First-principles data

C4H6Cl10Sn4 (P-1) by r²SCAN+D3(BJ) → volume 20.7 A^3/atom
TiCo<sub>2</sub>IrSi<sub>5</sub> (No. 156) by optB88-vdW → volume 14.3 A^3/atom
SrCu2GeSb2 (P-3m1), -2% biaxial strain in the (0001) plane by HSE06 → volume 22.6 A^3/atom
Co<sub>2</sub>AlSi (No. 225), spins alternating (001) planes by HSEsol → volume 10.6 A^3/atom
Hf<sub>2</sub>NbB<sub>6</sub> (No. 191) by WC → volume 9.5 A^3/atom
gadolinium ditelluride (No. 129), -1% uniaxial strain along [001] by PBEsol → volume 28.2 A^3/atom
Ru<sub>2</sub>Al<sub>3</sub>Ga (No. 5) by PET-OMat-S (machine-learned potential) → volume 14.1 A^3/atom
K<sub>4</sub>Na<sub>2</sub>SbBi (No. 187), -2.4% uniaxial strain along [1-100] by HSE06 → volume 38.3 A^3/atom
Mo<sub>3</sub>Co<sub>4</sub>Sn<sub>2</sub> (No. 164) by HSE06 (remark: doubtful) → volume 14.6 A^3/atom
Rb2KCs3O6 (Imm2), +1.2% biaxial strain in the (001) plane by r²SCAN → volume 24.4 A^3/atom
Ca<sub>2</sub>RuCoSn<sub>4</sub> (No. 38), +1% biaxial strain in the (001) plane by r²SCAN → volume 22.0 A^3/atom
Y3GaSe2 (C2/c) by PBEsol (remark: doubtful: it relaxed to a cell whose proportions differ from the given one's by over 8%) → volume 23.6 A^3/atom
BaLa<sub>2</sub>O<sub>4</sub> (No. 227) by r²SCAN → volume 20.6 A^3/atom
VNi<sub>5</sub> (No. 12) by GAM → volume 11.1 A^3/atom
Nb<sub>3</sub>TiB<sub>2</sub>Sn<sub>2</sub> (No. 156) by HSE06 → volume 16.1 A^3/atom
Sn<sub>2</sub>BAs (No. 63) by PET-OMAD-S (machine-learned potential) → volume 19.8 A^3/atom
MgAu<sub>8</sub> (No. 139) by MACE-MPA-0 (machine-learned potential) → volume 18.0 A^3/atom
alpha-disodium carbonate, -1.5% biaxial strain in the (0001) plane by PBEsol → volume 12.1 A^3/atom [experiment: unstrained Na2CO3 (C2/m): volume = 11.56 Å³/atom (295 K, diffraction)]
InSnTe (No. 166) by SevenNet-l3i5+D3(BJ) (machine-learned potential) → volume 35.2 A^3/atom
Ti<sub>2</sub>W<sub>7</sub> (No. 164), +3.6% uniaxial strain along [1-100] by MACE-MPA-0 (machine-learned potential) → volume 16.3 A^3/atom
C18H8N4O2 (C2/m), -1% uniaxial strain along [100] by r²SCAN+D3(BJ)-ATM → volume 9.7 A^3/atom [experiment: unstrained C18H8N4O2 (C2/m): volume = 10.04 Å³/atom (296 K, diffraction)]
BaSrZr<sub>2</sub>O<sub>6</sub> (No. 25) by rigid-ion Morse (force field) (remark: doubtful) → volume 14.6 A^3/atom
Ga<sub>3</sub>B<sub>3</sub>As<sub>4</sub>Bi<sub>2</sub> (No. 156) by r²SCAN → volume 20.6 A^3/atom
tantalum(IV) carbide (No. 189), -3% biaxial strain in the (10-10) plane by MACE-MPA-0 (machine-learned potential) → volume 12.0 A^3/atom [experiment: unstrained TaC (Fm-3m): volume = 11.04 Å³/atom (diffraction)]